First-principles data

Formula  Symmetry  Case  Method  Remark  Result  observed
B2F4  P2_1/c  -  rev-vdW-DF2  -  calculated electronic band gap 4.93 eV  -
KBaAs  F-43m  -  r²SCAN+rVV10  -  bulk modulus B0 25 GPa  -
AlN  F-43m  temperature: 300, grain: 20  Boltzmann equation in PET-MAD, on a structure that the potential relaxed and DFT didn't  -  average lattice thermal conductivity at 300 K for a grain size of 20 nm (BTE, machine-learning potential) 39.70 W m-1 K-1  -
ThZr3O8  P-42m  -  G0W0 from r²SCAN  -  hole complexity factor (G0W0) 2.1; minimum directional hole effective mass (G₀W₀) 1.63 m0; hole mass mh at the G_0W_0 level (max. over directions) 2.43 m0; assured G₀W₀ valence-band complexity factor 2.1; assured valence-band density of states effective mass in the G0W0 approximation 2.89 m0  -
TiSnF6  P1  -  r2SCAN  -  hydrostatic piezoelectric charge coefficient 40.4 pC/N; maximum shear-mode piezoelectric charge coefficient 82.7 pC/N; maximum thickness-shear mode (TSM) coupling k² 13.6 %  -
MoTeO6  R-3  -  HSE06, of the electrons alone, at long wavelengths  -  RI 2.316; refractive index anisotropy (Δn) 0.042  -
ZnRh2Se4  Fd-3m  temperature: 300  r²SCAN+rVV10  -  r2SCAN BTE lattice thermal conductivity along c at 300 K 14.87 W m-1 K-1  -
ordered Cd0.8Zn0.2Te  R3m  (11-23) slab  r²SCAN+rVV10  -  surface energy γ 0.44 J/m2  -
Zn2NOF5  P31m  -  HSE06+D3  -  magnetic moment per atom 0.00 μB per atom  -
Mg2NiGa  F-43m  (210) slab, ISPIN = 1  r2SCAN  -  surface energy γ 0.71 J/m2  -
Pb4Cu2Se5  P-3m1  -  r2SCAN  -  volume 25.6 Å³ per atom  -
BaPbHf2(BO3)4  R-3  -  r2SCAN  -  formation energy -2.97 eV per atom  -
Zr3Al  Pm-3n  -  PBEsol  -  magnetic moment per atom 0.00 μB per atom  -
BaSm2PdO5  P4/mbm  -  r2SCAN  4f levels left out  calculated electronic band gap 2.65 eV  -
PtO2  Cmce  temperature: 600, bands: hse06, doping: 21  Boltzmann transport at a constant relaxation time (r²SCAN's bands fitted to HSE06's, with spin-orbit coupling)  -  Seebeck coefficient at 600 K and an electron concentration of 10²¹ cm⁻³ in the constant relaxation time approximation -167 uV/K; conductivity effective mass m*c at 600 K for an electron concentration of 10²¹ cm⁻³ 1.30 m0; Fermi surface complexity factor at an electron concentration of 10²¹ cm⁻³ and 600 K 4.6; maximum n-type power factor at 600 K (τ = 10 fs) 60.6 μW/(cm K²); n-type PF_max (best axis, 600 K, τ = 10 fs) 79.3 μW/(cm K²); n-type power factor anisotropy at 600 K (best-axis peak over worst-axis value at the same doping) 1.9  -
Pt3Ga2  R-3  (01-18) slab  PBEsol  -  vacuum work function 5.01 eV  -
Ca3SiO  Pnma  (001) slab  r2SCAN  -  ionization energy 1.92 eV  -
Be2B2O5  P2_1  -  r²SCANh  -  volume 7.0 Å³ per atom  -
ZrTiCN  R3m  -  r2SCAN  -  shear modulus of elasticity 183 GPa; Young's modulus 443 GPa  ZrTiCN (alloy, Fm-3m): Young's modulus = 430 GPa (sound velocity)
Li2Mn2N3  C2/m  -  r2SCAN  -  largest local moment 2.04 μ_B; Js 0.00 T; magnitude of the spin polarization at the Fermi level 0.00 %; energy of the lowest non-ferromagnetic order relative to the ferromagnetic state -210 meV per magnetic atom  -
Li6Cu16Si7  Fm-3m  -  r²SCAN, for the best-conducting or the mean polarisation  above a zero of ε1 at 2.19 eV that is too damped to count  lowest plasmon energy (best-conducting or mean polarization) 15.83 eV  -
Be12SiB6  Pmm2  -  r2SCAN  -  smallest eigenvalue of the plasma frequency tensor 3.91 eV; principal plasma energy ratio ħω_p,mid/ħω_p,max 0.97; solar absorptance of a flat surface 45 %; daylight transmittance at a film thickness of 10 nm 84 %; −Re(ε)/Im(ε) at a wavelength of 633 nm 1.16; optical reflectance for 633 nm light 56 %  -
Ni2Mn2Cr2O9  P-3c1  (01-12) surface  r²SCAN+U  -  surface energy γ 1.44 J/m2  -
Y4Sb3Te3  P4mm  -  r²SCAN+rVV10  -  formation energy -1.39 eV per atom  -
ordered Ta0.5Nb0.5O  R-3m  (01-12) slab  r2SCAN  -  surface energy γ 1.74 J/m2  -
SbAsSe3  P2_1/c  -  r²SCAN+rVV10  -  volumetric mass density 5.23 g/cm³; signed distance to the hull of all other phases (positive above) 19 meV/atom; cohesive energy 2.99 eV per atom  -
MgAlSbTe  Pmn2_1  wavelength: 355, thickness: 2000, diameter: 80, bias: 5, gap: HSE06, bands: semilocal  a photodiode's simulation (drift-diffusion, with HSE06's gap and AMSET on r²SCAN's bands)  -  PD bandwidth 7.70 GHz; quantum efficiency at a wavelength of 355 nm 100 %; bandwidth-efficiency product (BEP) 7.70 GHz; photocurrent density at saturation 432.4 A/cm²  -
Ti4GaC3  P6_3/mmc  -  r²SCAN, harmonic  -  highest phonon frequency calculated with r2SCAN 722 cm⁻¹; lowest cell-doubling phonon frequency (r2SCAN, negative if imaginary) 37 cm⁻¹; upper-to-lower edge frequency ratio of the lowest phonon band gap (r2SCAN, 1 if no gap) 1.02; CV per unit volume at 298 K (r²SCAN, harmonic) 2.55 MJ/(m³·K)  -
hcp Hf  P63/mmc  -  the bands' velocities (r²SCAN, with PBEsol's spin-orbit correction)  -  Drude plasma frequency calculated with r2SCAN 4.10 eV  -
CuNiO2  Cmmm  carriers: holes  HSE06  without spin-orbit coupling  HSE06 hole effective mass along the lightest direction 0.46 m0; maximum effective mass of holes over all directions with the HSE06 hybrid functional 2.17 m0; HSE06 hole DOS mass 1.77 m0; assured HSE06 hole DOS effective mass 1.15 m0; hole Fermi surface complexity factor (HSE06) 2.8; assured hole Fermi surface complexity factor (HSE06) 1.5  -
PF3  Pa-3  -  HSE06+D3  -  volume 17.8 Å³ per atom  -
CaZn3BiSb2Te  P-3m1  -  r2SCAN  -  calculated electronic band gap 0.05 eV  -